crystal; symmetry; case; theory; remark; result; observed
Cu2MnTlF7; C2/c; -; DFT-r2SCAN; -; largest atomic spin magnetic moment 4.500 μ_B; -
MnZnS2; Cm; +1.5% biaxial strain in the (010) plane; mBJ; -; largest atomic spin magnetic moment 4.269 μ_B; -
Li3Fe3PdO8; R-3m; +0.8% biaxial strain in the (0001) plane; DFT-r2SCAN; -; "largest atomic spin magnetic moment 4.117 μ_B; energy relative to the unstrained structure 1.136 meV atom⁻¹; average in-plane stress (σ_xx + σ_yy)/2 (tensile > 0) 2.631 GPa"; -
V3InO6; R3; -; DFT-PBE; -; largest atomic spin magnetic moment 1.238 μ_B; -
NaKNiF4; I4mm; -1.2% biaxial strain in the (001) plane; LDA+U; -; largest atomic spin magnetic moment 1.749 μ_B; -
Ca4Fe7Ni2O17; P1; -; PBE+U; -; largest atomic spin magnetic moment 4.240 μ_B; -
K2ZnVO4; Cmc21; -; PBE+U; -; largest atomic spin magnetic moment 0.980 μ_B; -
SrCaCr2O5; Pmmm; -; HSEsol; not the ground state; largest atomic spin magnetic moment 2.726 μ_B; -
Lu5Co19B6; P6/mmm; -; DFT-PBE; -; largest atomic spin magnetic moment 1.620 μ_B; -
BaMnSb2; I4/mmm; at 3 GPa; WC; -; largest atomic spin magnetic moment 3.713 μ_B; BaMnSb2 (I4/mmm): ordered moment 3.95 μB (for Mn, at 4 K, by neutron diffraction, on a single crystal)
VTaO4; P-4m2; at 3 GPa; DFT-PBEsol; -; largest atomic spin magnetic moment 1.829 μ_B; -
Li2MnN2; P-3m1; -0.75% uniaxial strain along [1-100]; LAK; -; "largest atomic spin magnetic moment 3.086 μ_B; energy relative to the unstrained structure 0.546 meV atom⁻¹; uniaxial stress (tension positive) -2.494 GPa"; -
ScCo2Ge2; Pbcm; -; DFT-PBE; -; largest atomic spin magnetic moment 0.000 μ_B; -
CrBr2; C2/m; at 3 GPa; DFT-r2SCAN; not the ground state; largest atomic spin magnetic moment 3.554 μ_B; -
Hf2RuTiO8; C222; -; DFT-PBEsol; doubtful; largest atomic spin magnetic moment 1.081 μ_B; -
Cu2CoSnS4; Fmm2; +2% biaxial strain in the (001) plane; DFT-PBEsol; -; "largest atomic spin magnetic moment 1.864 μ_B; energy relative to the unstrained structure 3.877 meV atom⁻¹; average in-plane stress (σ_xx + σ_yy)/2 (tensile > 0) 1.712 GPa"; -
NaCrO2; C2/m; -; DFT-HSE06; -; largest atomic spin magnetic moment 2.874 μ_B; -
BaSrNiWO6; F-43m; +1.6% uniaxial strain along [001]; mBJ; -; largest atomic spin magnetic moment 1.809 μ_B; -
Ni2PbAs; Pnma; -; DFT-PBE; -; largest atomic spin magnetic moment 0.000 μ_B; -
Cr8Co4P11As; Pm; -; DFT-PBE; -; largest atomic spin magnetic moment 1.460 μ_B; -
WVSeTe3; P3m1; on the lattice of WMoSeTe3; DFT (LDA); -; largest atomic spin magnetic moment 0.604 μ_B; -
CrCl3; -; free-standing 2D crystal, +3% biaxial strain in its plane; LDA (VWN); -; largest atomic spin magnetic moment 2.728 μ_B; -
thortveitite-type Mn2P2O7; -; -; DFT-PBE; -; largest atomic spin magnetic moment 4.509 μ_B; -
MnSe; P63/mmc; -; DFT-HSE06; -; largest atomic spin magnetic moment 4.351 μ_B; -
NaCoO2; Pmmn; -; DFT-PBE; doubtful; largest atomic spin magnetic moment 0.626 μ_B; -
AgCrSe2; R3m; -0.5% biaxial strain in the (0001) plane; DFT-PBE; -; "largest atomic spin magnetic moment 2.823 μ_B; energy relative to the unstrained structure 0.297 meV atom⁻¹; average in-plane stress (σ_xx + σ_yy)/2 (tensile > 0) -0.444 GPa"; unstrained AgCrSe2 (R3m): ordered moment 2.7 μB (for Cr, neutron diffraction)
spinel CdCr2S4; Fd-3m; spins alternating (001) planes; PBEsol+U; -; largest atomic spin magnetic moment 2.993 μ_B; CdCr2S4 (normal cubic spinel, Fd-3m): ordered moment 3 μB (single crystal, for Cr, 2 K, SQUID magnetometry)
NiAlF5; C2/m; -; DFT-PBEsol; -; largest atomic spin magnetic moment 1.699 μ_B; -
Fe5Co3Pt2; P4/mmm; on the lattice of Fe5Co3Ni2; DFT (LDA); -; largest atomic spin magnetic moment 2.291 μ_B; -
La2NiAlO6; P4/mmm; at 5 GPa; DFT-PBE; -; largest atomic spin magnetic moment 0.336 μ_B; -
Gd2Cu2Ga; Cmce; -; PBE+U; -; largest atomic spin magnetic moment 7.030 μ_B; -
K2LiCr3F12; R-3m; -; PBE+U; -; largest atomic spin magnetic moment 2.900 μ_B; -